First-principles data

PET-OMat-S (machine-learned potential) run on CuIr3Ni2 in P3m1 finished: second-order elastic constant C44 = 74.36 GPa, Poisson's ratio (Hill) = 0.316, longitudinal wave velocity of the polycrystalline aggregate = 4.879 km s⁻¹, S-wave velocity of the polycrystalline material = 2.532 km s⁻¹, Debye temperature derived from elastic moduli = 357.3 K
SevenNet-l3i5 (machine-learned potential) run on hexagonal ZnTe (zinc telluride) in P6_3mc, hexagonal, initial space group P63mc, form 2 finished: average volume per atom = 30 Å³ per atom [measured: ZnTe (F-43m): volume 28.22 Å³/atom (diffraction)]
LDA run on 1T-HfS2 in P-3m1, +3% biaxial strain in the (0001) plane finished: theoretical Eg^dir = 1.522 eV
SCAN run on CsRbClI in R3m finished: theoretical energy band gap = 4.3 eV